Computed values

When 211 MAX phase Zr2AlC is calculated with DFT (r2SCAN), the average DOS within approximately ±0.2 eV of the Fermi level is 0.315 states/eV per atom, the GH is 99.31 GPa, the VRH-averaged elastic modulus E is 237.8 GPa, the elastic stiffness c11 is 275.2 GPa, the elastic stiffness c12 is 64.44 GPa and the elastic stiffness c13 is 65.16 GPa.
We ran HSEsol on Li2CuCl3 [I4/mmm, no. 139] and found that its electron effective mass m* is 0.38 m₀.
We ran hybrid DFT (HSE06) on BAs [P42/mnm] and found that its volume is 14 Å^3/atom. Measurements on BAs (F-43m) find a volume of 13.63 Å³/atom (diffraction).
We ran rMS-RPBEl on Ba2AlP2 [Cmc21] (remark: doubtful) and found that its average DOS within approximately ±0.2 eV of the Fermi level is 0.315 states/eV per atom.